Computed values

According to HSE06 hybrid DFT, ordered Sn$_{0.25}$Ge$_{0.5}$Si$_{0.25}$ (I$\bar{4}$2d, tetragonal) has a calculated band gap of 0.97 eV.

According to G0W0 with spin-orbit coupling, LuOBr (P4/nmm, tetragonal) has a calculated band gap of 6.38 eV.

At the r²SCAN+rVV10 level, BaCu2P4 (I4/mmm) shows a calculated band gap of 0.00 eV.

At the HSE06 hybrid DFT level, cesium zinc gold selenide (CsZn2AuSe3) (P222_1) shows a calculated band gap of 3.05 eV.

Experimentally, CuTe2I (P21/c) has an optical gap of 1.2 eV (single crystal, 298 K, spectral reflectance). According to HSE06 hybrid DFT, CuTe$_{2}$I (C222$_{1}$, orthorhombic) has a calculated band gap of 1.69 eV.

According to HSE06 hybrid DFT, InIr$_{2}$NbS$_{6}$ (R3, rhombohedral) has a calculated band gap of 1.04 eV.

According to DFT (PBE), FeHf(BO$_{3}$)$_{2}$ (R$\bar{3}$, rhombohedral) has a calculated band gap of 0.26 eV.

At the HSE06 hybrid DFT level, La$_{2}$Lu$_{4}$O$_{9}$ (C2/m, monoclinic) shows a calculated band gap of 5.20 eV.

According to r2SCAN meta-GGA, La$_{3}$BN$_{4}$ (Cmc2$_{1}$, orthorhombic) has a calculated band gap of 0.65 eV.

According to HSE06 hybrid DFT, Ca$_{2}$C$_{2}$S (P4/nmm, tetragonal) has a calculated band gap of 2.76 eV.

According to HSE06 hybrid DFT, strontium cadmium oxide (SrCdO2) (R-3m) has a calculated band gap of 3.18 eV.

According to r2SCAN meta-GGA, Hg$_{2}$SO$_{4}$ (P2/c, monoclinic) has a calculated band gap of 2.46 eV.

According to DFT (PBE), Cs$_{2}$Pt$_{3}$S$_{4}$ (Fmmm, orthorhombic) has a calculated band gap of 1.60 eV.

At the HSE06 hybrid DFT level, CrVO$_{3}$ (R$\bar{3}$, rhombohedral) shows a calculated band gap of 2.98 eV.

Experimentally, CrI3 (C2/m) has an optical gap of 1.14 eV (single crystal, 300 K, transmittance and reflectance). According to r²SCAN+rVV10, CrI$_{3}$ (C2/m, monoclinic) has a calculated band gap of 1.22 eV.

According to HSE06 hybrid DFT, CsYCdTe3 (Cmcm) has a calculated band gap of 2.24 eV.

At the HSE06 hybrid DFT level, CaCeF$_{6}$ (Fm$\bar{3}$m, cubic) shows a calculated band gap of 5.54 eV.

According to r²SCAN+rVV10, AgSbSeS (P$\bar{1}$, triclinic) has a calculated band gap of 0.96 eV.

According to HSE06 hybrid DFT, Cr$_{2}$V$_{3}$Se$_{6}$ (C2/m, monoclinic) has a calculated band gap of 1.15 eV.

According to r²SCAN+D4, YNbN$_{2}$I$_{2}$ (C2/m, monoclinic) has a calculated band gap of 2.13 eV.

According to DD-r²SCANH with spin-orbit coupling, SrPa2O6 (P63/mcm) has a calculated band gap of 6.15 eV.

According to HSE06 hybrid DFT, LiAlSiS$_{4}$ (I$\bar{4}$, tetragonal) has a calculated band gap of 4.52 eV.

At the HSE06 hybrid DFT level, SrI$_{2}$ (P$\bar{3}$m1, trigonal) shows a calculated band gap of 4.58 eV.

At the DFT (PBE) level, BaPdGe$_{3}$ (I4mm, tetragonal) shows a calculated band gap of 0.00 eV.